r2SCAN gives NaLi2GaI4 (I4/mmm) a ΔH_f of -1.2 eV atom⁻¹.

Stillinger-Weber (force field) gives monoclinic zinc mercury selenide (ZnHgSe2) (Cm, no. 8) (-1% uniaxial deformation along [001]) a frequency of the lowest Γ-point optical mode (negative values denote imaginary frequencies) of 51.09 cm-1.

PET-OMat-S (machine-learned potential) gives tetragonal ScAu4 intermetallic (I4/m, no. 87) (+1.6% uniaxial deformation along [110]) a frequency of the lowest Γ-point optical mode (negative values denote imaginary frequencies) of 66.81 cm-1.

HSE06 predicts that hexagonal Zr6Ge2Al (P-62m, no. 189) has a mean density of states in a window of roughly ±0.2 eV centred on E_F of 0.655 states/eV per atom.

PBEsol+DMFT predicts that orthorhombic titanium vanadium silicide (Ti2VSi3) (Amm2, no. 38) has a theoretical energy gap of 0.0 eV.

MACE-MPA-0+D3(BJ) (machine-learned potential) gives triclinic Sn2Ag4Se3STe2 (P1, no. 1) a ΔH_f of -0.2 eV atom⁻¹.

In experiments on unstrained Mg2GeO4 (Fd-3m), the volume is 10.01 Å³/atom (diffraction). PET-OMat-S (machine-learned potential) gives gamma-magnesium orthogermanate (under biaxial strain of +2% in the (001) plane) a volume of 11 Å^3/atom.

MACE-MPA-0 (machine-learned potential) predicts that orthorhombic WCu4Al intermetallic (Cmmm, no. 65) has a frequency of the lowest Γ-point optical mode (negative values denote imaginary frequencies) of 118.7 cm-1.

r2SCAN predicts that PdPt3Ni4Ge2Si2 (I4mm) has a volume of 13 Å^3/atom.

PBEsol gives LaRhAsF (P4/nmm) a ΔH_f of -2.1 eV atom⁻¹.

In the lab, In2Te5 (phase not stated) shows a formation enthalpy of -191.7 kJ/mol. PBEsol gives tetragonal diindium pentatelluride (I4/m, no. 87) a ΔH_f of -0.2 eV atom⁻¹.

PET-OMat-S (machine-learned potential) gives In2Ga2SbAs3 (R3m) a bulk modulus B_0 of 49 GPa.